Calculated properties

Q: What does HSE12s give for InTi<sub>2</sub>C [No. 160]?
A: The volume is 15 Å³ per atom.

Q: What does DFT-PBEsol give for ordered ZnSe<sub>0.25</sub>Te<sub>0.75</sub> [No. 121]?
A: The volume is 26 Å³ per atom.

Task: estimate the DFT-HSE06 result for strontium selenide [No. 160].
Answer: calculated direct gap E<sub>g</sub>,dir 3.476 eV
As measured, SrSe (NaCl structure, Fm-3m) has a smallest direct gap of 4.47 eV (2 K, at X).

Q: What does HISS give for SnFe3Ge2 [P6/mmm] (-1.5% uniaxial strain along [11-20]) (remark: without LO-TO splitting)?
A: The highest phonon wavenumber at q = 0 (without LO–TO splitting) is 318 cm⁻¹.

Task: estimate the DFT-PBEsol result for RbLiSnCl6 [P312].
Answer: compression modulus 14 GPa

Task: estimate the AM05 result for PdCo<sub>2</sub>Mn [No. 99] (at a pressure of 6 GPa).
Answer: mean density of states in a window of roughly ±0.2 eV centred on E<sub>F</sub> 0.878 states/eV per atom, avg. Fermi velocity v<sub>F</sub> 2.748 10⁵ m/s, spin polarization near E<sub>F</sub> -22.09 % and largest atomic spin magnetic moment 3.320 Bohr magnetons

Q: What does DFT-PBEsol give for CdK<sub>2</sub>SiS<sub>3</sub>Te [No. 8] (cell parameters taken from Ag<sub>2</sub>CdSiS<sub>3</sub>Te)?
A: The lowest zone-centre optic mode frequency (negative when imaginary) is -38.23 cm⁻¹.

Q: What does DFT-HSE06 give for ordered Ba<sub>0.25</sub>Sr<sub>0.75</sub>O<sub>2</sub> [No. 44] (remark: doubtful: the cell and its end members may not have kept one structure)?
A: The mixing energy relative to SrO<sub>2</sub> and BaO<sub>2</sub> in the Cmcm structure is 14.57 meV/atom.

Q: What does DFT-r2SCAN give for Cd2HgSTe2 [I-4m2]?
A: The CBM effective mass is 0.05 m_e.

Q: What does DFT-r2SCAN give for AlGaN2 [Pmc21]?
A: The volume is 11 Å³ per atom.

Q: What does DFT-r2SCAN give for RuPbTeO<sub>6</sub> [No. 149] (at a pressure of 10 GPa)?
A: The lowest zone-centre optic mode frequency (negative when imaginary) is 88.11 cm⁻¹.

Q: What does r2SCAN+rVV10 give for TlOsOCl<sub>4</sub> [No. 12] ((100) biaxial strain, ε<sub>∥</sub> = +3%, ε<sub>⊥</sub> = 0)?
A: The lowest zone-centre optic mode frequency (negative when imaginary) is 36.75 cm⁻¹.

Task: estimate the DFT-HSE06 result for ZnAg<sub>2</sub>SiS<sub>4</sub> [No. 31] ((001) biaxial strain, ε<sub>∥</sub> = +2%, ε<sub>⊥</sub> = 0).
Answer: calculated direct gap E<sub>g</sub>,dir 2.470 eV
Experimentally, unstrained ZnAg2SiS4 (Pc) has an optical gap of 3.28 eV (at an unstated temperature, by diffuse reflectance spectroscopy).

Q: What does BEEF-vdW give for Li<sub>3</sub>AsSe<sub>3</sub>S [No. 8] (remark: doubtful)?
A: The CBM effective mass is 0.94 m_e.

Q: What does DFT-r2SCAN give for ordered In<sub>0.5</sub>Al<sub>0.5</sub>N [No. 166] (at a pressure of 6 GPa)?
A: The volume is 10 Å³ per atom.

Task: estimate the DFT (LDA) result for TiW<sub>2</sub>Ta [No. 44].
Answer: mean density of states in a window of roughly ±0.2 eV centred on E<sub>F</sub> 0.883 states/eV per atom and avg. Fermi velocity v<sub>F</sub> 4.408 10⁵ m/s

Q: What does DFT-PBEsol give for NiNbSi [No. 189]?
A: The compression modulus is 217 GPa.

Task: estimate the GW (G0W0@r2SCAN) result for InTlK<sub>2</sub>Br<sub>4</sub> [No. 10].
Answer: calculated direct gap E<sub>g</sub>,dir 4.635 eV

Q: What does DFT-r2SCAN give for Al<sub>2</sub>SrC<sub>2</sub> [No. 164] (-1% isotropic strain within the (0001) plane)?
A: The volume is 14 Å³ per atom.

Q: What does vdW-DF3-opt1 give for KIF<sub>2</sub> [No. 194]?
A: The volume is 25 Å³ per atom.

Task: estimate the SevenNet-0 (machine-learned potential) result for RuLaBa<sub>2</sub>O<sub>6</sub> [No. 148] (-1.5% isotropic strain within the (0001) plane) (remark: not the ground state).
Answer: lowest zone-centre optic mode frequency (negative when imaginary) -49.96 cm⁻¹

Q: What does DFT-r2SCAN give for In<sub>3</sub>Pd<sub>2</sub> [No. 164] (uniaxial strain ε = -1.2% along [0001]) (remark: doubtful: the k-mesh, or the interpolation on it, may be too coarse)?
A: The length of lattice vector a is 4.568 Å, the c lattice constant is 5.507 Å and the minimum first-shell coordination distance d<sub>min</sub> of In is 2.729 Å.
Experimentally, unstrained In3Pd2 (P-3m1) has a = 4.537, c = 5.508 Å.

Q: What does DFT-r2SCAN give for W3MoRu2 [Cmmm] (on the lattice of Nb3MoRu2)?
A: The average nearest-neighbor distance is 2.689 Å and the avg. 1NN shell distance (W site) is 2.830 Å.

Task: estimate the MACE-MPA-0 (machine-learned potential) result for AlHg<sub>2</sub>CuTeS<sub>3</sub> [No. 1].
Answer: Voigt–Reuss–Hill shear modulus 17.06 GPa, Young's modulus (Voigt–Reuss–Hill average) 45.56 GPa, ν<sub>H</sub> 0.335, isotropic aggregate V<sub>P</sub> 3.401 km s⁻¹, polycrystalline transverse sound velocity 1.693 km s⁻¹ and Debye characteristic temperature from elastic data 193.6 K